Computed values

1. AlGa2As3 [No. 44]: DFT-PBE cell parameter a 4.067 Å, unit cell dimension b 12.19 Å, cell length c 5.737 Å, ρ_calc 4.568 g/cm^3, average nearest-neighbor distance ⟨dNN⟩ 2.484 Å
2. TiW2NbCo8 [R3m]: DFT (LDA) near-Fermi-level density of states (DOS, window half-width ≈ 0.4 eV) 1.523 states/eV per atom, electron spin polarization in an energy window around EF -0.62 %, largest single-site spin moment (m_max) 0.024 μ_B
3. iron chromite (FeCr2O4) [No. 227], +1% biaxial strain in the (001) plane: DFT-PBEsol V/N 10 Å³/atom; vs lab value: unstrained FeCr2O4 (Fd-3m): volume = 10.50 Å³/atom (diffraction)
4. Co3Ru3Sc2C2 [No. 115]: DFT-PBE (remark: without LO-TO splitting) ω_max(Γ) 690 1/cm
5. CoK2P2 [No. 63]: DFT-PBE cell parameter a 6.442 Å, unit cell dimension b 14.55 Å, cell length c 5.321 Å
6. rhombohedral LaGaO3: DFT-r2SCAN wavenumber of the lowest-lying optical phonon at the Brillouin zone centre (negative if imaginary) 35.64 1/cm
7. Nb2PbBaO6 [No. 225]: DFT-r2SCAN V/N 14 Å³/atom
8. lithium niobite (LiNbO2), -1.2% uniaxial strain along [0001]: DFT-PBEsol mean transverse normal strain 0.099 %
9. cubic double perovskite WCdSr2O6, at 2 GPa: DFT-r2SCAN (remark: doubtful) me* 2.11 m₀
10. LiNaH2 [No. 123], +1% biaxial strain in the (001) plane: DFT-PBEsol cell parameter a 3.189 Å, cell length c 4.430 Å, ρ_calc 1.178 g/cm^3, average nearest-neighbor distance ⟨dNN⟩ 2.215 Å, minimum distance from H to its nearest neighbors 2.215 Å, distance from H to its farthest first-shell neighbor 2.255 Å
11. niobium phosphide (NbP) [No. 187]: DFT-PBE heat of formation -1.0 eV atom⁻¹
12. zinc sulfide (ZnS) [No. 186], +3% biaxial strain in the (0001) plane, other dimensions held: DFT-PBEsol average nearest-neighbor distance ⟨dNN⟩ 2.349 Å, minimum distance from S to its nearest neighbors 2.347 Å, distance from S to its farthest first-shell neighbor 2.374 Å